## Bi₂Cu₃PS₆ (P3̄m1)
SevenNet-l3i5 (machine-learned potential) results
formation energy: -0.03 eV/atom

## MgO₂Zn (P4̄m2), +1.2% (001) biaxial strain
PBEsol results
calculated smallest direct gap: 1.897 eV
measured: MgO2Zn (alloy, P63mc): band gap 4.5 eV (film)

## LaNaO₆Ru₂ (P4/mmm)
PBEsol results
density of states within about 0.2 eV of the Fermi level: 0.679 states/eV per atom
spin polarisation near the Fermi level: 7.51 %
largest spin moment on one atom: 0.217 μB

## Pd (Fm3̄m), -2% (001) biaxial strain
PBE results
density of states within about 0.2 eV of the Fermi level: 2.183 states/eV per atom
mean Fermi velocity: 2.873 10⁵ m/s
energy relative to the unstrained cell: 5.620 meV/atom
mean in-plane stress, positive in tension: -3.342 GPa

## CdZnTe2 (R3m)
PBEsol results
remark: without LO-TO splitting
highest zone-center phonon: 176 cm-1

## BaO₉Sn₃Sr₂ (P4/mmm), +1.5% (001) biaxial strain
PBEsol results
electron effective mass: 0.17 m_e

## 4H-PbI2 (P63mc)
LDA results
remark: without LO-TO splitting
highest zone-center phonon: 132 cm-1
measured: PbI2 (P-3m1): highest zone-centre phonon 93.97 cm⁻¹ (film, Raman spectroscopy)

## Co₃Ge₂SiTa₃ (P6̄)
SevenNet-0 (machine-learned potential) results
remark: without LO-TO splitting
highest zone-center phonon: 336 cm-1

## Cd₂ClP, ultrathin sheet, in-plane uniaxial ε = +2.4%, ⊥ shortest lattice translation, other dimensions kept constant
HSEsol results
calculated smallest direct gap: 0.679 eV

## BaSrZr2O6 (Pmm2), -0.75% biaxial strain in the (001) plane
r2SCAN results
calculated smallest direct gap: 4.159 eV

## N₅Nb₄Ta (Cm), +1.5% (001) biaxial strain
PBEsol results
density of states within about 0.2 eV of the Fermi level: 0.100 states/eV per atom
energy relative to the unstrained cell: 10.14 meV/atom
mean in-plane stress, positive in tension: 10.28 GPa

## Ca₄OPSb (I4mm), +1.6% biaxial (001) strain at constant perpendicular cell length
PBE+D3(BJ) results
calculated smallest direct gap: 1.373 eV

## antifluorite Mg₂Sn (Fm3̄m), at a pressure of 4.5 GPa
PBE+D3(BJ) results
volume: 23.2 Å³/atom
measured: Mg2Sn (Fm-3m) at ambient pressure: volume 25.73 Å³/atom (diffraction)

## pyrite-type As₂Pt
r2SCAN results
Poisson's ratio (Hill average): 0.236
longitudinal speed of sound in a polycrystal: 5.198 km/s
transverse speed of sound in a polycrystal: 3.056 km/s
elastic Debye temperature: 384.2 K
measured: Debye temperature 325 K (approximate)

## cubic Laves phase Be₂Ta, at a pressure of 9 GPa
r2SCAN results
remark: without LO-TO splitting
highest zone-center phonon: 697 cm-1

## MgAlCH (P4/mmm), -1.5% uniaxial strain along [110]
RPBE results
density of states within about 0.2 eV of the Fermi level: 0.114 states/eV per atom
energy relative to the unstrained cell: 1.156 meV/atom
uniaxial stress, positive in tension: -2.441 GPa

## O₄SiSn (F4̄3m), with the lattice vectors of GeSiO₄
PBEsol results
remark: doubtful
calculated smallest direct gap: 4.315 eV

## Ti2Ga2SnGe (P4mm), -1.2% biaxial strain in the (001) plane
MACE-MPA-0 (machine-learned potential) results
energy relative to the unstrained cell: 2.470 meV/atom
mean in-plane stress, positive in tension: -1.873 GPa

## zinc-blende CHf
r2SCAN results
remark: doubtful: it includes the strain energy of another functional's geometry
energy relative to the rocksalt structure: 637.1 meV/atom

## AuBiIn (F4̄3m)
PET-OMAD-S (machine-learned potential) results
remark: without LO-TO splitting
highest zone-center phonon: 98 cm-1

## B2 LuAu (Pm-3m), -2% biaxial strain in the (111) plane
LDA results
density of states within about 0.2 eV of the Fermi level: 0.488 states/eV per atom
mean Fermi velocity: 7.055 10⁵ m/s

## O₄Sn₃Zn (P4mm)
PBE0 results
calculated band gap: 2.23 eV

## CdSeTeZn (R3m), applied [11̄00]–[0001] shear of +3.6%
PBEsol results
hole mass (harmonic mean over directions): 0.160 m_e
energy relative to the unstrained cell: 1.807 meV/atom
shear stress: 0.576 GPa

## Se₃TeZn₄ (Cm)
PBE results
electron effective mass: 0.08 m_e

## PdRh (P4/mmm)
PBEsol results
lowest optical phonon at the zone centre (negative if imaginary): 178.8 cm⁻¹

## NbW (Cmmm)
LDA results
volume: 16.2 Å³/atom

## Cu₂KNbSe₄ (Ama2), at a pressure of 2 GPa
PW91 results
calculated smallest direct gap: 1.395 eV

## WS2 (P-3m1)
LDA results
volume: 16.9 Å³/atom
measured: WS2 (R3m): volume 17.74 Å³/atom (diffraction)

## Si₂TaTi (Cmmm)
LDA results
bulk modulus: 170 GPa

## wurtzite AlN (P6₃mc), under uniaxial strain of +2% in the [0001] direction
GW (G₀W₀@PBEsol) results
calculated band gap: 5.73 eV
measured: unstrained AlN (P63mc): band gap 6.28 eV

## CoAg (P-6m2), -3% biaxial strain in the (11-20) plane
EAM (force field) results
energy relative to the unstrained cell: 14.55 meV/atom
mean in-plane stress, positive in tension: -5.082 GPa

## BaHf₂O₆Pb (Pmm2)
PBE results
electron effective mass: 0.85 m_e